First-principles data

PBEsol gives KMg2InSe2S2 (Fmm2) a static k value of 8.2.

r²SCAN+rVV10 predicts that Ca1 Rh4 Sn4 Sr1 (Cmmm) (+3% uniaxial strain along [001], other dimensions held) has a computed VBM–CBM gap of 0.00 eV.

HSEsol gives Ce1 Mn1 Si1 (P4/nmm) a density of states N(E) averaged over approximately EF ± 0.4 eV of 0.711 states/eV per atom.

PBEsol predicts that InS (Pnnm) (-1% biaxial strain in the (100) plane) (remark: without LO-TO splitting) has a maximum zone-center phonon frequency (no LO-TO splitting) of 323 1/cm. In experiments on unstrained InS (Pnnm), the highest zone-centre phonon is 317.6 cm⁻¹ (single crystal, 300 K, Raman scattering).